Boltzmann equation in r2SCAN predicts that GeSi2O6 (C2) (temperature: 300) has a mean lattice thermal conductivity in r2SCAN at 300 K of 6.64 W/(m K), a lattice thermal conductivity in its worst direction at 300 K by the Boltzmann equation in r2SCAN of 4.77 W/(m K), a ratio of the best direction's lattice thermal conductivity to the worst's at 300 K by the Boltzmann equation in r2SCAN of 2.04, a mean width of the phonons, as a share of their frequency, at 300 K by the Boltzmann equation in r2SCAN of 1.70 % and a share of the lattice thermal conductivity that is tunnelling between modes at 300 K by the Boltzmann equation in r2SCAN of 3.71 %.

Boltzmann equation in r2SCAN gives orthorhombic calcium titanium oxide (Pnma, orthorhombic) (temperature: 300) a mean lattice thermal conductivity in r2SCAN at 300 K of 3.34 W/(m K), a lattice thermal conductivity in its worst direction at 300 K by the Boltzmann equation in r2SCAN of 3.19 W/(m K), a ratio of the best direction's lattice thermal conductivity to the worst's at 300 K by the Boltzmann equation in r2SCAN of 1.14, a mean width of the phonons, as a share of their frequency, at 300 K by the Boltzmann equation in r2SCAN of 5.86 % and a share of the lattice thermal conductivity that is tunnelling between modes at 300 K by the Boltzmann equation in r2SCAN of 39.08 %. In experiments on it, the thermal conductivity is 4.06 W/(m K) (polycrystal, 95.2% dense, 320 K, less the electrons' part, laser flash).

Boltzmann equation in r2SCAN gives rhombohedral Y2CTe (R-3m, rhombohedral) (temperature: 300) (remark: without scattering by electrons; metallic, and in good metals electrons carry most of the heat; the lattice part leaves out scattering by electrons, so may be too high) a mean lattice thermal conductivity in r2SCAN at 300 K of 6.05 W/(m K), a lattice thermal conductivity in its worst direction at 300 K by the Boltzmann equation in r2SCAN of 5.39 W/(m K) and a ratio of the best direction's lattice thermal conductivity to the worst's at 300 K by the Boltzmann equation in r2SCAN of 1.37.

Boltzmann equation in r2SCAN gives La3ScO6 (Ia-3) (temperature: 300) a mean lattice thermal conductivity in r2SCAN at 300 K of 2.63 W/(m K), a lattice thermal conductivity in its worst direction at 300 K by the Boltzmann equation in r2SCAN of 2.63 W/(m K), a ratio of the best direction's lattice thermal conductivity to the worst's at 300 K by the Boltzmann equation in r2SCAN of 1.00, a mean width of the phonons, as a share of their frequency, at 300 K by the Boltzmann equation in r2SCAN of 4.80 % and a share of the lattice thermal conductivity that is tunnelling between modes at 300 K by the Boltzmann equation in r2SCAN of 21.77 %.

Boltzmann equation in r2SCAN predicts that rhombohedral Y2AgTe (R-3m, rhombohedral) (temperature: 300) (remark: without scattering by electrons; metallic, and in good metals electrons carry most of the heat; the lattice part leaves out scattering by electrons, so may be too high) has a mean lattice thermal conductivity in r2SCAN at 300 K of 3.6 W/(m K), a lattice thermal conductivity in its worst direction at 300 K by the Boltzmann equation in r2SCAN of 3.30 W/(m K) and a ratio of the best direction's lattice thermal conductivity to the worst's at 300 K by the Boltzmann equation in r2SCAN of 1.26.

Boltzmann equation in r2SCAN gives orthorhombic K2Zn3SiAs4 (Ibam, orthorhombic) (temperature: 300) a mean lattice thermal conductivity in r2SCAN at 300 K of 1.55 W/(m K), a lattice thermal conductivity in its worst direction at 300 K by the Boltzmann equation in r2SCAN of 0.66 W/(m K), a ratio of the best direction's lattice thermal conductivity to the worst's at 300 K by the Boltzmann equation in r2SCAN of 3.01, a mean width of the phonons, as a share of their frequency, in r2SCAN at 300 K of 3.2 % and a share of the lattice thermal conductivity that is tunnelling between modes at 300 K by the Boltzmann equation in r2SCAN of 15.63 %.

Boltzmann equation in r2SCAN gives Zn5In2S8 (P2) (temperature: 300) a mean lattice thermal conductivity in r2SCAN at 300 K of 8.78 W/(m K), a lattice thermal conductivity in its worst direction at 300 K by the Boltzmann equation in r2SCAN of 7.51 W/(m K), a ratio of the best direction's lattice thermal conductivity to the worst's at 300 K by the Boltzmann equation in r2SCAN of 1.29, a mean width of the phonons, as a share of their frequency, at 300 K by the Boltzmann equation in r2SCAN of 1.54 % and a share of the lattice thermal conductivity that is tunnelling between modes at 300 K by the Boltzmann equation in r2SCAN of 1.46 %.

Boltzmann equation in r2SCAN gives CuCdAlTe3 (Cc) (temperature: 300) a mean lattice thermal conductivity in r2SCAN at 300 K of 4.52 W/(m K), a lattice thermal conductivity in its worst direction at 300 K by the Boltzmann equation in r2SCAN of 4.17 W/(m K), a ratio of the best direction's lattice thermal conductivity to the worst's at 300 K by the Boltzmann equation in r2SCAN of 1.24, a mean width of the phonons, as a share of their frequency, at 300 K by the Boltzmann equation in r2SCAN of 1.45 % and a share of the lattice thermal conductivity that is tunnelling between modes at 300 K by the Boltzmann equation in r2SCAN of 2.13 %.

Boltzmann equation in r2SCAN gives CaY2Te4 (Pnma) (temperature: 300) a mean lattice thermal conductivity in r2SCAN at 300 K of 1.67 W/(m K), a lattice thermal conductivity in its worst direction at 300 K by the Boltzmann equation in r2SCAN of 1.20 W/(m K), a ratio of the best direction's lattice thermal conductivity to the worst's at 300 K by the Boltzmann equation in r2SCAN of 1.99, a mean width of the phonons, as a share of their frequency, at 300 K by the Boltzmann equation in r2SCAN of 1.82 % and a share of the lattice thermal conductivity that is tunnelling between modes at 300 K by the Boltzmann equation in r2SCAN of 11.49 %.

Boltzmann equation in r2SCAN gives orthorhombic tricalcium diborate (Pnnm, orthorhombic) (temperature: 300) a mean lattice thermal conductivity in r2SCAN at 300 K of 7 W/(m K), a lattice thermal conductivity in its worst direction at 300 K by the Boltzmann equation in r2SCAN of 6.26 W/(m K), a ratio of the best direction's lattice thermal conductivity to the worst's at 300 K by the Boltzmann equation in r2SCAN of 1.26, a mean width of the phonons, as a share of their frequency, at 300 K by the Boltzmann equation in r2SCAN of 1.30 % and a share of the lattice thermal conductivity that is tunnelling between modes at 300 K by the Boltzmann equation in r2SCAN of 5.00 %.

Boltzmann equation in r2SCAN gives tetragonal ordered CdSe0.5S0.5 (I-42d, tetragonal) (temperature: 300) a mean lattice thermal conductivity in r2SCAN at 300 K of 7.93 W/(m K), a lattice thermal conductivity in its worst direction at 300 K by the Boltzmann equation in r2SCAN of 7.84 W/(m K), a ratio of the best direction's lattice thermal conductivity to the worst's at 300 K by the Boltzmann equation in r2SCAN of 1.03, a mean width of the phonons, as a share of their frequency, at 300 K by the Boltzmann equation in r2SCAN of 2.21 % and a share of the lattice thermal conductivity that is tunnelling between modes at 300 K by the Boltzmann equation in r2SCAN of 1.68 %.

Boltzmann equation in r2SCAN predicts that monoclinic SrGeSe2 (P21/c, monoclinic) (temperature: 300) has a mean lattice thermal conductivity in r2SCAN at 300 K of 2.07 W/(m K), a lattice thermal conductivity in its worst direction at 300 K by the Boltzmann equation in r2SCAN of 1.19 W/(m K), a ratio of the best direction's lattice thermal conductivity to the worst's at 300 K by the Boltzmann equation in r2SCAN of 2.42, a mean width of the phonons, as a share of their frequency, at 300 K by the Boltzmann equation in r2SCAN of 1.73 % and a share of the lattice thermal conductivity that is tunnelling between modes at 300 K by the Boltzmann equation in r2SCAN of 6.34 %.

Boltzmann equation in r2SCAN gives cubic Sc3SbTe3 (Pm-3m, cubic) (temperature: 300) (remark: without scattering by electrons; metallic, and in good metals electrons carry most of the heat; the lattice part leaves out scattering by electrons, so may be too high) a mean lattice thermal conductivity in r2SCAN at 300 K of 7.29 W/(m K), a lattice thermal conductivity in its worst direction at 300 K by the Boltzmann equation in r2SCAN of 7.29 W/(m K) and a ratio of the best direction's lattice thermal conductivity to the worst's at 300 K by the Boltzmann equation in r2SCAN of 1.00.

Boltzmann equation in r2SCAN gives Sr2La2O5 (C2/c) (temperature: 300) a mean lattice thermal conductivity in r2SCAN at 300 K of 3.04 W/(m K), a lattice thermal conductivity in its worst direction at 300 K by the Boltzmann equation in r2SCAN of 1.86 W/(m K), a ratio of the best direction's lattice thermal conductivity to the worst's at 300 K by the Boltzmann equation in r2SCAN of 2.55, a mean width of the phonons, as a share of their frequency, at 300 K by the Boltzmann equation in r2SCAN of 4.11 % and a share of the lattice thermal conductivity that is tunnelling between modes at 300 K by the Boltzmann equation in r2SCAN of 14.57 %.

Boltzmann equation in r2SCAN gives MgZn4O5 (Cm) (temperature: 300) a mean lattice thermal conductivity in r2SCAN at 300 K of 24.3 W/(m K), a lattice thermal conductivity in its worst direction at 300 K by the Boltzmann equation in r2SCAN of 21.07 W/(m K), a ratio of the best direction's lattice thermal conductivity to the worst's at 300 K by the Boltzmann equation in r2SCAN of 1.32, a mean width of the phonons, as a share of their frequency, at 300 K by the Boltzmann equation in r2SCAN of 0.91 % and a share of the lattice thermal conductivity that is tunnelling between modes at 300 K by the Boltzmann equation in r2SCAN of 1.73 %.

Boltzmann equation in r2SCAN predicts that Pb2PtO6 (Pnnm) (temperature: 300) (remark: without scattering by electrons) has a mean lattice thermal conductivity in r2SCAN at 300 K of 7.3 W/(m K), a lattice thermal conductivity in its worst direction at 300 K by the Boltzmann equation in r2SCAN of 6.09 W/(m K) and a ratio of the best direction's lattice thermal conductivity to the worst's at 300 K by the Boltzmann equation in r2SCAN of 1.32.

Boltzmann equation in r2SCAN gives triclinic GaSiO3 (P1, triclinic) (temperature: 300) a mean lattice thermal conductivity in r2SCAN at 300 K of 1.06 W/(m K), a lattice thermal conductivity in its worst direction at 300 K by the Boltzmann equation in r2SCAN of 0.72 W/(m K), a ratio of the best direction's lattice thermal conductivity to the worst's at 300 K by the Boltzmann equation in r2SCAN of 2.05, a mean width of the phonons, as a share of their frequency, at 300 K by the Boltzmann equation in r2SCAN of 5.61 % and a share of the lattice thermal conductivity that is tunnelling between modes at 300 K by the Boltzmann equation in r2SCAN of 46.95 %.

Boltzmann equation in r2SCAN predicts that orthorhombic ZnBeO2 (Pna21, orthorhombic) (temperature: 300) has a mean lattice thermal conductivity in r2SCAN at 300 K of 22.9 W/(m K), a lattice thermal conductivity in its worst direction at 300 K by the Boltzmann equation in r2SCAN of 20.73 W/(m K), a ratio of the best direction's lattice thermal conductivity to the worst's at 300 K by the Boltzmann equation in r2SCAN of 1.16, a mean width of the phonons, as a share of their frequency, at 300 K by the Boltzmann equation in r2SCAN of 0.91 % and a share of the lattice thermal conductivity that is tunnelling between modes at 300 K by the Boltzmann equation in r2SCAN of 1.61 %.

Boltzmann equation in r2SCAN predicts that trigonal CaMg2F6 (P-31m, trigonal) (temperature: 300) has a mean lattice thermal conductivity in r2SCAN at 300 K of 8.49 W/(m K), a lattice thermal conductivity in its worst direction at 300 K by the Boltzmann equation in r2SCAN of 6.34 W/(m K), a ratio of the best direction's lattice thermal conductivity to the worst's at 300 K by the Boltzmann equation in r2SCAN of 1.51, a mean width of the phonons, as a share of their frequency, at 300 K by the Boltzmann equation in r2SCAN of 1.58 % and a share of the lattice thermal conductivity that is tunnelling between modes at 300 K by the Boltzmann equation in r2SCAN of 4.94 %.

Boltzmann equation in r2SCAN gives orthorhombic InAsO3 (Pnma, orthorhombic) (temperature: 300) a mean lattice thermal conductivity in r2SCAN at 300 K of 8.2 W/(m K), a lattice thermal conductivity in its worst direction at 300 K by the Boltzmann equation in r2SCAN of 7.48 W/(m K), a ratio of the best direction's lattice thermal conductivity to the worst's at 300 K by the Boltzmann equation in r2SCAN of 1.15, a mean width of the phonons, as a share of their frequency, at 300 K by the Boltzmann equation in r2SCAN of 1.82 % and a share of the lattice thermal conductivity that is tunnelling between modes at 300 K by the Boltzmann equation in r2SCAN of 4.49 %.